{"compound": "S3Sc2", "space_group": "R-3c", "system": "(10-10) surface, d_slab = 5.5 Å", "method": "HISS", "computed band-gap energy [eV]": 3.29, "experiment": "bulk S3Sc2 (Fddd): band gap = 2.8 eV"}
{"compound": "Ni5Pd2Pt2", "space_group": "C2/m", "system": "(100) surface, d_slab = 5.2 Å", "method": "HSE06", "computed band-gap energy [eV]": 0.00}
{"compound": "LaOSn", "space_group": "P4/nmm", "system": "(100) surface, d_slab = 8.1 Å", "method": "HSE06", "computed band-gap energy [eV]": 0.00}
{"compound": "CaZnS2", "space_group": "Pmmn", "method": "PBEsol", "computed band-gap energy [eV]": 2.14}
{"compound": "SSb2W", "space_group": "C2/m", "system": "(010) surface, d_slab = 6.4 Å", "method": "HSE06", "computed band-gap energy [eV]": 0.00}
{"compound": "Al3Ir", "space_group": "P42/mnm", "method": "r2SCAN+D3(BJ)", "computed band-gap energy [eV]": 0.00}
{"compound": "In6PSb5", "space_group": "C2/m", "system": "(110) surface, 7.9 Å film", "method": "HSE06", "computed band-gap energy [eV]": 0.73}
{"compound": "YFeF6", "space_group": "Fm-3m", "system": "(110) surface, 8.7 Å film", "method": "HISS", "computed band-gap energy [eV]": 2.31}
{"compound": "ScCuOS", "space_group": "P4/nmm", "system": "(101) surface, 13.2 Å film", "method": "HISS", "remark": "doubtful: the cells may differ in a second way, such as a distortion that only some of them made, so their differences needn't come from the stated change", "computed band-gap energy [eV]": 2.46}
{"compound": "AgCuSn", "space_group": "F-43m", "method": "optB86b-vdW", "computed band-gap energy [eV]": 0.00}
{"compound": "MgPb3S5Sn", "space_group": "R3m", "system": "(11-20) surface, d_slab = 8.1 Å", "method": "HSEsol", "remark": "doubtful: the cells may differ in a second way, such as a distortion that only some of them made, so their differences needn't come from the stated change", "computed band-gap energy [eV]": 2.03}
{"compound": "Pt2Th", "space_group": "I4/mmm", "method": "LDA", "computed band-gap energy [eV]": 0.00, "experiment": "band gap = 0 eV (metallic, no gap)"}
{"compound": "LaNaSe2", "space_group": "R-3m", "method": "HSE06", "computed band-gap energy [eV]": 2.90}
{"compound": "Pb3Sn2SeTe4", "space_group": "Imm2", "method": "HSE06", "computed band-gap energy [eV]": 0.57}
{"compound": "As2IrLaRh", "space_group": "P4/nmm", "system": "(100) surface, d_slab = 6.5 Å", "method": "HISS", "computed band-gap energy [eV]": 0.00}
{"compound": "Al6ScZr", "space_group": "Fm-3m", "method": "r2SCAN", "computed band-gap energy [eV]": 0.00}